compound, symmetry, system, functional, remark, result, experimental value
Cd2AsI, I-42d, carriers: holes, "PBEsol, with HSE06's band energies", not converged, "c-axis hole mobility (tetragonal, trigonal or hexagonal crystal) 28 cm²/Vs", -
Li₂NiPt₃(10-11), "P-62m, hexagonal", -, r²SCAN, -, surface formation energy 1.6 J/m^2, -
ordered Sn₀.₆₂₅Ge₀.₁₂₅Si₀.₂₅, "I-4, tetragonal", temperature: 300, HSE06, -, "lattice part of the thermal conductivity parallel to c at 300 K (Boltzmann transport theory, HSE06 hybrid DFT) 25.00 W/(m K)", -
Ba4PdAs2, Cc, (22-1) surface, r2SCAN+rVV10, -, surface formation energy 0.7 J/m^2, -
GaGeAsTe, "R3m, rhombohedral", temperature: 300, Boltzmann equation in r2SCAN+rVV10, -, "average lattice thermal conductivity at 300 K from the Boltzmann transport equation with r2SCAN 17.07 W/(m K); worst-direction phonon thermal conductivity k_ph at 300 K (Boltzmann transport, r2SCAN) 2.27 W/(m K); r2SCAN Boltzmann-transport lattice thermal conductivity anisotropy (highest/lowest direction) at 300 K 10.77; mean fractional phonon linewidth at T = 300 K from r²SCAN Boltzmann transport calculations 0.60 %; coherence fraction κ_C/(κ_P + κ_C) at 300 K from r2SCAN BTE calculations 0.15 %", -
SrHf₂N₃, "Immm, orthorhombic", -, r²SCAN, -, crystallographic density D_x 10.14 g/cm^3; formation energy with respect to competing phases 173 meV atom⁻¹; cohesion energy 6.40 eV/atom; N(E_F) 0.20 per eV per atom, -
Nb2GaN, P63/mmc, spin-orbit: if heavy, r2SCAN with the coupling to phonons, -, "electronic heat capacity coefficient calculated with r2SCAN, after any correction for spin-orbit interaction 3.75 mJ/(mol K²)", -
Be₂VBO₆, "C2, monoclinic", -, r²SCAN, -, bulk elastic modulus 133 GPa, -
CaAl₂Sb₂, "R-3m, rhombohedral", -, r2SCAN+rVV10, -, V/N 28 Å^3/atom, -
SrAc2O4, I-42d, -, r²SCAN, -, calculated E_g 4.5 eV, -
Zn₂AsBr(110), "I-42d, tetragonal", -, r2SCAN+rVV10, -, surface formation energy 0.5 J/m^2, -
GeTe2, I-42d, -, "HSE06 with spin-orbit coupling where it matters, at 300 K", -, HSE06 electron DOS mass 0.67 m_e, -
Ra7BaPd2Te2, P3m1, -, r2SCAN+rVV10, -, heat of formation -0.8 eV/atom, -
ordered GeSb₀.₂₅As₁.₇₅, "Pmc2₁, orthorhombic", -, "Meep, on r2SCAN+rVV10 with the gap of HSE06", -, extinction ratio of the wire-grid polariser at a wavelength of 365 nm 58.5 dB; WGP transmittance at 365 nm 57 %, -
A-type Sc₂O₃, -, -, r²SCAN, -, V/N 11 Å^3/atom, "Sc2O3 (Ia-3): volume = 11.89 Å³/atom (296 K, diffraction)"
LiPo₄Te₃, "Immm, orthorhombic", -, r2SCAN+rVV10, -, V/N 33 Å^3/atom, -
Zn₈Si₁₈O₄₁(BO₃)₂, "C2, monoclinic", -, r²SCAN, -, V/N 14 Å^3/atom, -
PbNd₂S₄(112), "I-42d, tetragonal", -, r²SCAN, -, surface formation energy 0.6 J/m^2, -
PmPd4Ag, F-43m, -, "a learned potential, quasi-harmonic to first order, on a structure that the potential relaxed and DFT didn't", -, "mean linear thermal expansivity at 300 K calculated with a machine-learned force field (MLFF) 11.7 ppm/K; average coefficient of linear thermal expansion between 300 and 1000 K from a machine-learned interatomic potential 12.0 ppm/K; Grüneisen parameter γ at 300 K (MLIP) 2.16; MLIP-predicted isochoric thermal pressure coefficient at 300 K 4.93 MPa/K; a-axis CTE at 300 K (MLIP) 11.7 ppm/K; α_b (300 K, MLIP) 11.7 ppm/K", -
Sc3ZrN3, Cm, (201) surface, r²SCAN, -, surface formation energy 1.8 J/m^2, -
1T-ZrTe2, P-3m1, -, r2SCAN+D4, "only rough, in a semimetal", "ω_p,mid/ω_p,max (principal values) 1", -
MgSi(BO3)2, R-3, -, r2SCAN+U, -, heat of formation -2.9 eV/atom, -
ordered CoFe₂Te₀.₅Se₂.₅(011), "Pmm2, orthorhombic", -, r²SCAN, may be polar, surface formation energy 0.3 J/m^2, -
Pd₃CuZn₄, "P4/mmm, tetragonal", spin-restricted, r²SCAN, -, heat of formation -0.5 eV/atom, -